Cu3(P2O7)2 (space group P-1) | r2SCAN | m_e* 6.10 m_0
chromium iron gallium carbide CrFeGaC (space group P-3m1, #164) | r2SCAN | principal EFG component V_zz at the Ga site -11.9 ×10²¹ V/m² | quadrupole asymmetry parameter for gallium 0.00 | Ga quadrupolar coupling magnitude 49.1 MHz | frequency of the uppermost Ga NQR line 24.5 MHz
Zr3Rh2Ag (space group P4/mmm) | r2SCAN | cell volume per atom 18.5 Å3/atom
copper niobium oxide CuNbO3 (space group R-3, #148) | HSE06 | calculated min. direct gap 2.41 eV | calculated band-gap energy (incl. SOC) 2.39 eV [expt.: CuNbO3 (C2/m): smallest direct gap = 2.09 eV (powder, diffuse reflectance); CuNbO3 (phase not stated): band gap = 2.0 eV (approximate)]